Calculated properties

ScInN2 (P4/mmm, tetragonal), S_N center (next to 2 In and 4 Sc), site fraction 1/16 / DFT (PBE) / unit-cell parameter a: 3.290 Å / c: 4.720 Å / average distance from the dopant site to its 6 nearest neighbors: 2.513 Å / change in average atomic volume: 3.818 %
BiF3 (Pnma) / DFT (PBEsol) (remark: doubtful: it includes the strain energy of another functional's geometry) / heat of formation: -2.4 eV atom⁻¹ [lab value: formation enthalpy = -899.6 kJ/mol (solution calorimetry)]
C15 Laves phase BaPd2 (Fd-3m, cubic), Li_Pd center, site fraction 1/16 / r2SCAN meta-GGA / unit-cell parameter a: 8.030 Å / average distance from the dopant site to its 6 nearest neighbors: 2.792 Å / change in average atomic volume: 0.404 %
HfMoCN (P3m1, trigonal), P_N center, site fraction 1/9 / r2SCAN meta-GGA / N(E) within ~0.4 eV of EF: 0.360 states/eV per atom
Ga4B2P5Sb (P3m1) / DFT (PBE) / N(E) within ~0.4 eV of EF: 0.109 states/eV per atom
HfZr3Si4 (Pm, monoclinic) / MACE-MPA-0 (machine-learned potential) / heat of formation: -0.9 eV atom⁻¹
Sn2SSe, free-standing 2D crystal / DFT (PBEsol) / electron affinity χ: 3.4 eV
(11-20) SrAgAs surface (P63/mmc, hexagonal), t_film = 8.9 Å / DFT-LDA / electron affinity χ: 3.7 eV